Compound; Symmetry; Method; Result; experiment
trigonal K3SrNi2F9; P-3m1; r²SCAN+U; "Vzz(Sr) -8.94 ×10²¹ V/m²; (Vxx − Vyy)/Vzz at the Sr site 0.00; magnitude of e²qQ/h at the Sr site 66.0 MHz; highest Sr NQR frequency 11.0 MHz; Vzz(Ni) 0.109 ×10²¹ V/m²; (Vxx − Vyy)/Vzz at the Ni site 0.00"; -
tetragonal Pt9Al2Sb; P4/mmm; r²SCAN; "Vzz(Al) -0.20 ×10²¹ V/m²; (Vxx − Vyy)/Vzz at the Al site 0.00; magnitude of e²qQ/h at the Al site 0.700 MHz; highest Al NQR frequency 0.210 MHz; Vzz(Sb) 6.07 ×10²¹ V/m²; (Vxx − Vyy)/Vzz at the Sb site 0.00"; -
cubic Hf4Cu2O; Fd-3m; r²SCAN; "Vzz(Cu) 0.94 ×10²¹ V/m²; (Vxx − Vyy)/Vzz at the Cu site 0.00; magnitude of e²qQ/h at the Cu site 5.02 MHz; highest Cu NQR frequency 2.51 MHz; Vzz(O) 0.33 ×10²¹ V/m²; (Vxx − Vyy)/Vzz at the O site 0.00"; -
orthorhombic Cr2MnAuN; Pmm2; r²SCAN; "Vzz(Mn) -6.75 ×10²¹ V/m²; (Vxx − Vyy)/Vzz at the Mn site 0.09; magnitude of e²qQ/h at the Mn site 53.9 MHz; highest Mn NQR frequency 16.1 MHz; Vzz(N) 1.50 ×10²¹ V/m²; (Vxx − Vyy)/Vzz at the N site 0.22"; -
trigonal Mg2Ga2Se2S3; P-3m1; r²SCAN+rVV10; "Vzz(Mg) 0.132 ×10²¹ V/m²; (Vxx − Vyy)/Vzz at the Mg site 0.00; magnitude of e²qQ/h at the Mg site 0.635 MHz; highest Mg NQR frequency 0.191 MHz; Vzz(Ga) -7.43 ×10²¹ V/m²; (Vxx − Vyy)/Vzz at the Ga site 0.00"; -
La4Cd2TlIn; R-3m; r²SCAN; "Vzz(Cd) 0.01 ×10²¹ V/m²; Vzz(Tl) 0.15 ×10²¹ V/m²; (Vxx − Vyy)/Vzz at the Tl site 0.00; Vzz(In) -0.08 ×10²¹ V/m²; (Vxx − Vyy)/Vzz at the In site 0.00; magnitude of e²qQ/h at the In site 1.51 MHz"; -
monoclinic Ba2AlS4; P21/m; r²SCAN+rVV10; "Vzz(Al) 2.28 ×10²¹ V/m²; (Vxx − Vyy)/Vzz at the Al site 0.47; magnitude of e²qQ/h at the Al site 8.07 MHz; highest Al NQR frequency 2.33 MHz"; -
rhombohedral Ag3CrF6; R-3c; r²SCAN+U; "Vzz(Ag) -3.11 ×10²¹ V/m²; (Vxx − Vyy)/Vzz at the Ag site 0.36; Vzz(Cr) 0.43 ×10²¹ V/m²; (Vxx − Vyy)/Vzz at the Cr site 0.00; magnitude of e²qQ/h at the Cr site 1.57 MHz; highest Cr NQR frequency 0.784 MHz"; -
tetragonal La2Nb2Ge2N; I4/mmm; r²SCAN; "Vzz(Nb) -15.1 ×10²¹ V/m²; (Vxx − Vyy)/Vzz at the Nb site 0.60; magnitude of e²qQ/h at the Nb site 117 MHz; highest Nb NQR frequency 18.9 MHz; Vzz(N) 4.04 ×10²¹ V/m²; (Vxx − Vyy)/Vzz at the N site 0.00"; -
monoclinic Na2CoPt2O6; C2/m; r²SCAN+U; "Vzz(Na) -0.57 ×10²¹ V/m²; (Vxx − Vyy)/Vzz at the Na site 0.17; magnitude of e²qQ/h at the Na site 1.44 MHz; highest Na NQR frequency 0.723 MHz; Vzz(Co) 11.2 ×10²¹ V/m²; (Vxx − Vyy)/Vzz at the Co site 0.15"; -
Cs2UI2Br4; I4/mmm; r²SCAN+U; "Vzz(Cs) 1.62 ×10²¹ V/m²; (Vxx − Vyy)/Vzz at the Cs site 0.00; magnitude of e²qQ/h at the Cs site 0.135 MHz; highest Cs NQR frequency 0.029 MHz; Vzz(I) 10.4 ×10²¹ V/m²; (Vxx − Vyy)/Vzz at the I site 0.00"; -
monoclinic NaGeAs3; P21/m; r²SCAN+rVV10; "Vzz(Na) -0.84 ×10²¹ V/m²; (Vxx − Vyy)/Vzz at the Na site 0.17; magnitude of e²qQ/h at the Na site 2.12 MHz; highest Na NQR frequency 1.06 MHz; Vzz(Ge) -10.5 ×10²¹ V/m²; (Vxx − Vyy)/Vzz at the Ge site 0.07"; -
monoclinic SrYAgS3; C2/m; r²SCAN; "Vzz(Ag) -6.61 ×10²¹ V/m²; (Vxx − Vyy)/Vzz at the Ag site 0.06; Vzz(Sr) 2.67 ×10²¹ V/m²; (Vxx − Vyy)/Vzz at the Sr site 0.17; magnitude of e²qQ/h at the Sr site 19.7 MHz; highest Sr NQR frequency 3.28 MHz"; -
orthorhombic LaYRh6B4; Pmmm; r²SCAN; "Vzz(La) 36.3 ×10²¹ V/m²; (Vxx − Vyy)/Vzz at the La site 0.00; magnitude of e²qQ/h at the La site 181 MHz; highest La NQR frequency 38.7 MHz; Vzz(Y) 9.23 ×10²¹ V/m²; (Vxx − Vyy)/Vzz at the Y site 0.09"; -
Sc2MgSn3; C2/c; r²SCAN; "Vzz(Sc) 0.61 ×10²¹ V/m²; (Vxx − Vyy)/Vzz at the Sc site 0.79; magnitude of e²qQ/h at the Sc site 3.27 MHz; highest Sc NQR frequency 0.653 MHz; Vzz(Mg) 0.17 ×10²¹ V/m²; (Vxx − Vyy)/Vzz at the Mg site 0.16"; -
tetragonal CdS; I4/m; r²SCAN+rVV10; "Vzz(Cd) 9.00 ×10²¹ V/m²; (Vxx − Vyy)/Vzz at the Cd site 0.56; Vzz(S) 3.27 ×10²¹ V/m²; (Vxx − Vyy)/Vzz at the S site 0.84; magnitude of e²qQ/h at the S site 5.49 MHz; highest S NQR frequency 3.05 MHz"; -
trigonal Ti3VGa2; P-3m1; r²SCAN; "Vzz(V) -0.58 ×10²¹ V/m²; (Vxx − Vyy)/Vzz at the V site 0.00; magnitude of e²qQ/h at the V site 0.734 MHz; highest V NQR frequency 0.157 MHz; Vzz(Ga) 1.81 ×10²¹ V/m²; (Vxx − Vyy)/Vzz at the Ga site 0.00"; -
rhombohedral NiSc2GeO6; R3; r²SCAN+U; "Vzz(Ni) -0.022 ×10²¹ V/m²; (Vxx − Vyy)/Vzz at the Ni site 0.00; magnitude of e²qQ/h at the Ni site 0.087 MHz; highest Ni NQR frequency 0.043 MHz; Vzz(Ge) 0.72 ×10²¹ V/m²; (Vxx − Vyy)/Vzz at the Ge site 0.00"; -
hexagonal NiNb3Se6; P6322; r²SCAN; "Vzz(Ni) -0.61 ×10²¹ V/m²; (Vxx − Vyy)/Vzz at the Ni site 0.00; magnitude of e²qQ/h at the Ni site 2.38 MHz; highest Ni NQR frequency 1.19 MHz; Vzz(Se) 8.69 ×10²¹ V/m²; (Vxx − Vyy)/Vzz at the Se site 0.42"; -
orthorhombic Ba3GaGe3; Imm2; r²SCAN; "Vzz(Ga) -1.78 ×10²¹ V/m²; (Vxx − Vyy)/Vzz at the Ga site 0.82; magnitude of e²qQ/h at the Ga site 7.37 MHz; highest Ga NQR frequency 4.07 MHz"; -
monoclinic C12H12ClNO5; P21; r²SCAN+rVV10; "Vzz(N) -5.35 ×10²¹ V/m²; (Vxx − Vyy)/Vzz at the N site 0.51; magnitude of e²qQ/h at the N site 2.64 MHz; highest N NQR frequency 2.32 MHz; Vzz(Cl) 34.5 ×10²¹ V/m²; (Vxx − Vyy)/Vzz at the Cl site 0.12"; -
MgZr2C; P63/mmc; r²SCAN; "Vzz(Mg) -2.22 ×10²¹ V/m²; (Vxx − Vyy)/Vzz at the Mg site 0.00; magnitude of e²qQ/h at the Mg site 10.7 MHz; highest Mg NQR frequency 3.21 MHz; Vzz(Zr) 5.38 ×10²¹ V/m²; (Vxx − Vyy)/Vzz at the Zr site 0.00"; -
orthorhombic ScZr2Cu; Immm; r²SCAN; "Vzz(Sc) 2.44 ×10²¹ V/m²; (Vxx − Vyy)/Vzz at the Sc site 0.97; magnitude of e²qQ/h at the Sc site 13.0 MHz; highest Sc NQR frequency 2.51 MHz; Vzz(Zr) 9.74 ×10²¹ V/m²; (Vxx − Vyy)/Vzz at the Zr site 0.06"; -
rhombohedral CdZnAsI; R3m; r²SCAN+rVV10; "Vzz(Cd) -14.6 ×10²¹ V/m²; (Vxx − Vyy)/Vzz at the Cd site 0.00; Vzz(Zn) 14.9 ×10²¹ V/m²; (Vxx − Vyy)/Vzz at the Zn site 0.00; magnitude of e²qQ/h at the Zn site 44.1 MHz; highest Zn NQR frequency 13.2 MHz"; -
trigonal Cs3SrCd2Br9; P-3m1; r²SCAN+rVV10; "Vzz(Sr) -0.58 ×10²¹ V/m²; (Vxx − Vyy)/Vzz at the Sr site 0.00; magnitude of e²qQ/h at the Sr site 4.30 MHz; highest Sr NQR frequency 0.717 MHz; Vzz(Cd) 0.196 ×10²¹ V/m²; (Vxx − Vyy)/Vzz at the Cd site 0.00"; -
C4H6N2OS; P212121; r²SCAN+rVV10; "Vzz(O) 16.5 ×10²¹ V/m²; (Vxx − Vyy)/Vzz at the O site 0.27; magnitude of e²qQ/h at the O site 10.2 MHz; highest O NQR frequency 3.01 MHz; Vzz(S) -19.8 ×10²¹ V/m²; (Vxx − Vyy)/Vzz at the S site 0.25"; -
tetragonal TiNbNiAu; P4mm; r²SCAN; "Vzz(Ti) 1.35 ×10²¹ V/m²; (Vxx − Vyy)/Vzz at the Ti site 0.00; magnitude of e²qQ/h at the Ti site 8.06 MHz; highest Ti NQR frequency 1.73 MHz; Vzz(Nb) 5.80 ×10²¹ V/m²; (Vxx − Vyy)/Vzz at the Nb site 0.00"; -
hexagonal La(OH)3; P63/m; r²SCAN; "Vzz(La) -5.17 ×10²¹ V/m²; (Vxx − Vyy)/Vzz at the La site 0.00; magnitude of e²qQ/h at the La site 25.8 MHz; highest La NQR frequency 5.52 MHz; Vzz(O) 13.1 ×10²¹ V/m²; (Vxx − Vyy)/Vzz at the O site 0.05"; quadrupole coupling 22 MHz (for La, for ¹³⁹La, by nuclear magnetic resonance, on a powder)
rhombohedral Y3TiFe8; R3m; r²SCAN; "Vzz(Ti) -0.56 ×10²¹ V/m²; (Vxx − Vyy)/Vzz at the Ti site 0.00; magnitude of e²qQ/h at the Ti site 3.33 MHz; highest Ti NQR frequency 0.714 MHz"; -
monoclinic RaEuAgS3; C2/m; r²SCAN+rVV10; "Vzz(Ag) -2.75 ×10²¹ V/m²; (Vxx − Vyy)/Vzz at the Ag site 0.39; Vzz(Ra) 5.02 ×10²¹ V/m²; (Vxx − Vyy)/Vzz at the Ra site 0.02"; -
YCu2Al4; Pnma; r²SCAN; "Vzz(Y) 4.01 ×10²¹ V/m²; (Vxx − Vyy)/Vzz at the Y site 0.47"; -
hexagonal Mg3RhAu2In3; P-62m; r²SCAN; "Vzz(Mg) 0.50 ×10²¹ V/m²; (Vxx − Vyy)/Vzz at the Mg site 0.07; magnitude of e²qQ/h at the Mg site 2.41 MHz; highest Mg NQR frequency 0.723 MHz; Vzz(Rh) 5.51 ×10²¹ V/m²; (Vxx − Vyy)/Vzz at the Rh site 0.00"; -